Benchmark for LaRh2Ga2 (P4/nmm)

Debye temperature: calculated: PET-OMat-S (machine-learned potential) 215.4 K; DFT-r2SCAN 245 K; DFT-PBEsol 244.6 K | lab: 220 K (polycrystal, calorimetric, relaxation calorimetry)
Lattice constant c: calculated: DFT-r2SCAN 10.02 Å | lab: 9.917 Å (powder XRD)
Electron-phonon coupling: calculated: DFT-r2SCAN 0.9 | lab: 0.641 (polycrystal, by McMillan's formula, McMillan formula)